DFT results

Compound, Space group, Case, expt., Functional, Remark, Ionization energy [eV]
BaCaO2, Pnma, "(010) surface, 3.7 Å film", -, HSEsol, -, 3.1
Sn₂PtS₄Se₂, -, "point defect V_S[0] (site 2 of 4) in a sheet, simulation box of 27 atoms", -, DFT-r2SCAN, doubtful, 5.6
FrCdI₃ (001) surface, C2/m, d_slab = 18.2 Å, -, DFT-r2SCAN, -, 6.1
perovskite MnTiO₃ (100) surface, -, d_slab = 10.6 Å, -, SOGGA, not the ground state, 4.5
ScBiO₄ (001) surface, P2/c, d_slab = 5.3 Å, -, DFT-PBEsol, -, 7.1
MgPb₂S₂Se (112̄0) surface, P3m1, d_slab = 6.1 Å, -, DFT-HSE06, -, 5.0
NiSiSe, -, "(100)-oriented slab, ~8 Å thick, outermost Se replaced by S", -, MGGAC, -, 5.0
Tl₂Se₅ (110) surface, C2/m, d_slab = 12.3 Å, -, DFT-HSE06, -, 4.5
InAlNSb (112̄0) surface, P3m1, d_slab = 7.8 Å, -, DFT-r2SCAN, -, 4.8
InSiS3, P-31m, "sheet, 2 layers", -, HSE12s, -, 6.9
HfPo (101̄0) surface, P6₃/mmc, d_slab = 6.4 Å, -, HSEsol, -, 4.0
Ga₂GeSe (110) surface, I4̄2d, d_slab = 6.1 Å, -, DFT-HSE06, -, 5.1
MgSbSe₂Br, -, "(110)-oriented slab, thickness ≈ 11 Å, indices referred to the ordered cell, I substituted for the outermost Br", -, HISS+SOC, -, 6.4
TiSnS3Se, -, sheet, -, DFT-PBEsol, doubtful, 5.9
MgTiO3, P-1, "(100) surface, 20.1 Å film", -, DFT (LDA), -, 5.7
Cs₂RhF₄Cl₂ (100) surface, I4/mmm, d_slab = 6.9 Å, -, r2SCAN+D3(BJ)-ATM, -, 6.7
Mg₂CdO₃ (010) surface, Cc, d_slab = 10.1 Å, -, DFT-PBEsol, -, 5.6
Ti2GeO6, P42/mnm, "(001) surface, 4.4 Å film", -, TASK, -, 5.1
sphalerite-type CdSe (110) surface, -, d_slab = 6.5 Å, "CdSe (phase not stated): ionisation energy = 6.62 eV (single crystal, (110) face, 1x1 surface)", PBE0@PBE, -, 6.6
ordered Cd₀.₈Hg₀.₂S₀.₄Se₀.₆ (112̄0) surface, R3m, d_slab = 6.4 Å, -, HSE12, -, 6.4
orthorhombic Sb₂Se₃, Pnma, "2D sheet, 1L", "Sb2Se3 (orthorhombic, Pbnm setting, Pnma): ionisation energy = 5.13 eV ((100) face, XPS valence band edge and secondary electron cut-off)", DFT (LDA), -, 5.2
ordered Bi₂S₂.₅Se₀.₅ (010) surface, C2/m, d_slab = 8.1 Å, -, SCAN, -, 5.6
RbLaSe₂ (112̄0) surface, R3̄m, d_slab = 8.8 Å, -, HSEsol, -, 4.9
SrMg₂P₂ (112̄0) surface, P3̄m1, d_slab = 6.4 Å, -, DFT-HSE06, -, 4.5
orthorhombic perovskite BaHfS₃ (001) surface, -, d_slab = 13.8 Å, -, DFT-HSE06, -, 6.4
Ca2ZrO4, Pbam, "(100) surface, 14.2 Å film", -, HISS, -, 7.2
LaVO₄ (001) surface, I4₁/a, d_slab = 5.9 Å, -, DFT-r2SCAN, -, 7.1
BaCaPb (101) surface, P4/nmm, d_slab = 8.9 Å, -, r2SCAN+rVV10, -, 3.7
NaAg₂Cl₃ (110) surface, I4/mmm, d_slab = 11.0 Å, -, HISS, -, 6.9
WMoS3Se, -, sheet, -, WC, doubtful, 5.9
ordered Sc₀.₂In₀.₈N (010) surface, Cm, d_slab = 5.3 Å, -, DFT-PBEsol, -, 4.7
SrCuNiF6, C2, "(100) surface, 5.4 Å film", -, DFT-PBEsol, -, 6.2